First-principles data

Formula & Symmetry & System & Method & Remark & Atomic volume [Å^3/atom] & experiment \\
\hline
Sc4Ti2MgZnN2 & I4/mmm & - & DFT-PBEsol & - & 16.0 & - \\
monoclinic MgCd2ZnSO3 & Pm & - & DFT-HSE06 & - & 15.8 & - \\
α-cristobalite silica & P41212 & - & DFT-PBEsol & - & 14.9 & volume = 14.27 Å³/atom (diffraction) \\
AlB2-type vanadium diboride & - & - & DFT-PBEsol & - & 7.7 & volume = 7.93 Å³/atom (295 K, diffraction) \\
tetragonal CaZn3Ga & I4mm & - & DFT-PBEsol & - & 18.3 & - \\
tetragonal IrSn2 & I4/mcm & - & DFT-HSE06 & - & 19.6 & IrSn2 (Fm-3m): volume = 21.22 Å³/atom (diffraction) \\
orthorhombic VNO2F6 & Cmmm & under an applied pressure of 4 GPa & HSE06+D3(BJ) & - & 11.1 & - \\
rhombohedral Hg2Zn3S2Te3 & R3m & - & PET-OMat-S (machine-learned potential) & - & 28.5 & - \\
cubic V2MoCr & Fm-3m & -0.75% strain applied along the [110] axis & HISS & - & 13.0 & - \\
hexagonal Sc2S & P63mc & - & DFT-r2SCAN & - & 20.7 & - \\
rhombohedral Sb2Se2Te & R-3m & -1% strain applied along the [11-20] axis & DFT (LDA) & - & 27.2 & unstrained Sb2Se2Te (R3m): volume = 28.79 Å³/atom (diffraction) \\
monoclinic SnN3Cl & P21/m & - & DFT-PBEsol & - & 16.3 & - \\
cinnabar (mercury sulfide) & - & - & r²SCAN+rVV10 & - & 24.0 & volume = 23.55 Å³/atom (diffraction) \\
hexagonal dicobalt germanide & - & - & r²SCAN+rVV10 & - & 11.1 & - \\
hexagonal Mo2W3N5 & P-6m2 & - & PET-MAD-S 1.6 (machine-learned potential) & - & 10.1 & - \\
rhombohedral BeMg4SSe4 & R3m & - & DFT-r2SCAN & - & 23.7 & - \\
orthorhombic niobium pentoxide & Fdd2 & - & DFT-PBEsol & doubtful & 24.1 & Nb2O5 (C2/c): volume = 11.91 Å³/atom (diffraction) \\
tetragonal Ni2CuTi & I4/mmm & - & DFT-r2SCAN & - & 11.8 & - \\
hexagonal close-packed titanium & - & +1% strain applied along the [0001] axis & GFN1-xTB (tight binding) & - & 18.3 & unstrained Ti (P63/mmc): volume = 17.64 Å³/atom (diffraction) \\
cubic Ti2WNi & Fm-3m & +1.5% strain applied along the [001] axis & DFT-PBEsol & - & 14.3 & - \\
tetragonal LuAg2In & I4/mmm & - & DFT-r2SCAN & - & 20.2 & - \\
Ca2PdNiZn & Imm2 & - & PET-OMat-S (machine-learned potential) & - & 20.6 & - \\
tetragonal digallium pentatelluride & I4/m & (001)-plane biaxial strain: +2.4% & DFT-r2SCAN & - & 34.1 & - \\
orthorhombic La2Se3S & Imm2 & - & DFT-r2SCAN & - & 29.2 & - \\